With r²SCAN+rVV10, we obtain for MnCuSrTe$_{3}$ [P2$_{1}$/m, No. 11] a net moment of 0.69 μB per atom.
Calculations on the (010) surface of Co$_{2}$FeB [Pnma, No. 62] (thickness t = 16.3 Å) with hybrid DFT (HSE06) yield a net moment of 1.54 μB per atom.
Calculations on Ba2FeNbO6 [Fm-3m] with DFT (r2SCAN) (remark: not the ground state) yield a net moment of 0.50 μB per atom.
With DFT-LDA, we obtain for a (10-10) slab of Cu$_{2}$LaMg (approximately 8 Å thick, with Co on the outermost Cu sites) a net moment of 0.12 μB per atom.
Calculations on CoPtCu5 [Cm] with BLYP yield a net moment of 0.21 μB per atom.
Calculations on PuNiC2 [Amm2] with DFT (r2SCAN) yield a net moment of 1.34 μB per atom.
With DFT (PBEsol), we obtain for a (110) slab of Zn$_{2}$Pt$_{3}$V (t$_{film}$ ≈ 8 Å, surface ∥ parent {110}_tet, Au replacing the outermost Pt) a net moment of 0.11 μB per atom.
With PBEsol+SOC, we obtain for AlCoFe$_{2}$ [F-43m, No. 216] a net moment of 1.21 μB per atom.
With HSE12, we obtain for a (100) film of Co2PtNi3Al6 (about 12 Å thick ({102} on the underlying tetragonal axes)) a net moment of 0.29 μB per atom.
Calculations on a (0001) film of NbAu4 (about 12 Å thick ({111} on the underlying cubic axes), with Ni for the outermost Au) with WC (remark: doubtful) yield a net moment of 0.24 μB per atom.
Experiment gives Fe (Im-3m) a saturation moment per atom of 2.22 μB (magnetization). With DFT-LDA, we obtain for Fe [Fm-3m] (remark: doubtful) a net moment of 0.00 μB per atom.
With DFT (PBEsol), we obtain for B19 AuTi a net moment of 0.28 μB per atom.